K2Mn4S5 (space group C2/m); DFT (r2SCAN); highest magnetic moment on any atom 4.24 Bohr magnetons; magnetic polarization J 0.86 T
HgNi2Te3 (space group P-3m1); r2SCAN+rVV10; density 8.67 g/cm^3; energy relative to the most stable decomposition products -18 meV/atom; cohesive energy 3.23 eV atom⁻¹; DOS at the Fermi level 0.23 per eV per atom
LaFe3 (space group P63/mmc); DFT-PBE; magnetic moment per atom 1.3 Bohr magnetons per atom
Li4Pt5O12 (space group P2/m); DD-r2SCANH with spin-orbit coupling; calculated energy gap 3.2 eV
Pb3PO2F7 (space group Amm2); r2SCAN+rVV10; mean atomic volume 15 Å³/atom
Cs2NaInF6 (space group Fm-3m); hybrid DFT (HSE06); calculated energy gap 7.8 eV
Cs4Mn3F12 (space group P2/m); r2SCAN+U; density 4.18 g/cm^3; energy relative to the most stable decomposition products 61 meV/atom
TiCo2Ni (space group Cmcm); DFT (r2SCAN); mean atomic volume 12 Å³/atom
K2AgNiF6 (space group Fm-3m); DFT (r2SCAN); density 4.14 g/cm^3; energy relative to the most stable decomposition products -7 meV/atom; cohesive energy 3.80 eV atom⁻¹; DOS at the Fermi level 0.15 per eV per atom
colquiriite-type LiSAF; hybrid DFT (HSE06); mean atomic volume 13 Å³/atom
Cs2NaAgCl6 (space group Fm-3m); hybrid DFT (HSE06); E_f -1.3 eV atom⁻¹
AgSnF8 (space group C2/m); DFT-PBE; magnetic moment per atom 0.0 Bohr magnetons per atom
Zn3ScN3 (space group P63/mmc); hybrid DFT (HSE06); E_f -0.6 eV atom⁻¹
LiTiP2S6 (space group C2); r2SCAN+rVV10; E_f -0.9 eV atom⁻¹
CsAuBr2 (space group I4/mcm); r2SCAN+rVV10; density 5.54 g/cm^3; energy relative to the most stable decomposition products 67 meV/atom; cohesive energy 2.98 eV atom⁻¹
ZrO2 (space group Fd-3m); DFT-PBE; mean atomic volume 31 Å³/atom [lab value: ZrO2 (P21/c): volume 11.72 Å³/atom (diffraction)]